Crystal  Space group  experiment  Functional  Atomic volume [A^3/atom]
Ba$_2$CdAs$_2$  Pmmn  Ba2CdAs2 (Cmc21): volume = 32.18 Å³/atom (150 K, diffraction)  r2SCAN  33